DFT results

WC predicts that AgPS (No. 62) has a density of electronic states g(E) within roughly 0.4 eV on either side of the Fermi level of 0.069 states/eV per atom.
DFT (LDA) predicts that SrHfGe$_{2}$O$_{6}$ (No. 216) (on the lattice of SrHfPb2O6) (remark: doubtful) has a hole conductivity effective mass (directional harmonic mean) of 1.435 m0.
DFT-HSE06 predicts that VPt (No. 129) (on the lattice of VNi) has a computed bandgap of 0.00 eV.
rev-vdW-DF2 gives TiSOCl6 (P-1) (at 2 GPa) a computed bandgap of 2.15 eV.
DFT-PBEsol predicts that Ti$_{5}$Pd (No. 123) (+1.6% uniaxial strain along [001], other dimensions held) has a density of electronic states g(E) within roughly 0.2 eV on either side of the Fermi level of 1.257 states/eV per atom, an E$_{strain}$ of 1.513 meV per atom and a uniaxial normal stress (compression negative) of 2.605 GPa.
DFT-HSE06 gives Sr3SiO (Imma) an average volume per atom of 25.6 A^3/atom. Measurements on Sr3SiO (Pnma) find a volume of 25.54 Å³/atom (diffraction).
MACE-MPA-0 (machine-learned potential) gives Li$_{2}$MgSnS$_{4}$ (No. 82) a VRH shear modulus G of 17.37 GPa, an isotropic Young's modulus in the Voigt–Reuss–Hill (VRH) scheme of 44.55 GPa, a C11 of 46.50 GPa, a C12 of 24.07 GPa, a C13 of 29.57 GPa and a C33 of 48.45 GPa.
DFT-PBEsol gives Ti$_{5}$Al$_{3}$C (No. 193) an average volume per atom of 14.9 A^3/atom.